First-principles data

* Si9O17 in P31, no. 144: r²SCAN average volume per atom 12.7 Å^3/atom
* La3Bi5O8I4Cl4 in Pmm2: r²SCAN+rVV10 average volume per atom 22.0 Å^3/atom
* VRu5Ir2 in Amm2: r²SCAN average volume per atom 13.6 Å^3/atom
* GeSb2Te4 (GST-124) in R3m, no. 160: r²SCAN+rVV10 average volume per atom 31.1 Å^3/atom
* HfCo15Ga16 in Fm-3m: r²SCAN average volume per atom 12.1 Å^3/atom
* TlNb13O33 in Pmmm: r²SCAN average volume per atom 15.3 Å^3/atom
* AuHf8C4PBr7 in Cm, no. 8: r²SCAN average volume per atom 21.3 Å^3/atom
* Sc2W3O12 (scandium tungstate) in R-3c, no. 167: r²SCAN average volume per atom 19.3 Å^3/atom; vs experimental value: Sc2W3O12 (Pbcn): volume 18.15 Å³/atom (350 K, diffraction)
* Ti6AgHg in Pm-3, no. 200: r²SCAN+rVV10 average volume per atom 16.9 Å^3/atom
* kusachiite (bismuth cuprate): r²SCAN+U average volume per atom 15.1 Å^3/atom; vs experimental value: volume 14.96 Å³/atom (75 K, diffraction)
* Li4Sr4Sb3As in P63/mmc, no. 194: r²SCAN average volume per atom 27.1 Å^3/atom
* Lu2O2Te in Amm2, no. 38: GGA-PBEsol average volume per atom 18.8 Å^3/atom
* NaBTeO5 in C2/c, no. 15: r²SCAN average volume per atom 10.2 Å^3/atom
* Pt3Bi4 in R-3m, no. 166: r²SCAN+D4 average volume per atom 25.3 Å^3/atom
* Lu3Au3Sb4 in I-43d, no. 220: r²SCAN average volume per atom 23.5 Å^3/atom
* MnAl2B in Pmmn, no. 59: r²SCAN average volume per atom 12.0 Å^3/atom